Simulation summary

compound & space group & case & theory & remark & result & experimental value \\
\hline
BaCaGa & P4/nmm & (101) surface, 4.3 Å film & MACE-MPA-0 (machine-learned potential) & - & specific surface energy 0.42 J m⁻² & - \\
beta-CuCNS & No. 160 & - & DD-r2SCANH & - & computed largest gap near E$_F$ 4.298 eV; computed E$_{LUMO}$ − E$_{HOMO}$ 4.298 eV & band gap = 3.6 eV (beta, hexagonal (rhombohedral), powder, UV-visible absorption) \\
(100) La$_4$CoTe$_2$ surface & No. 139 & thickness t = 4.8 Å & r2SCAN+rVV10 & doubtful: it includes the strain energy of another functional's geometry & specific surface energy 0.78 J m⁻² & - \\
(010) BaMgSi surface & No. 62 & thickness t = 7.1 Å & LDA & doubtful: it includes the strain energy of another functional's geometry & specific surface energy 0.89 J m⁻² & - \\
1T-titanium disulphide & - & - & HSE06+D3(BJ) & - & computed largest gap near E$_F$ 0.576 eV; computed E$_{LUMO}$ − E$_{HOMO}$ 0.576 eV & optical gap = 0.7 eV (C6 (CdI2 type), 298 K, near-stoichiometric, slightly Ti-rich) \\
(100) NbRhPtCu surface & No. 119 & thickness t = 7.8 Å & LDA & - & density of states N(E) averaged over approximately E$_F$ ± 0.2 eV 1.036 states/eV per atom & - \\
(010) TiBi$_2$ surface & No. 70 & thickness t = 10.1 Å & r²SCAN & - & density of states N(E) averaged over approximately E$_F$ ± 0.2 eV 0.716 states/eV per atom & - \\
PbCl3 & Fm-3m & - & PBEsol & - & ΔE$_f$ -0.79 eV/atom & - \\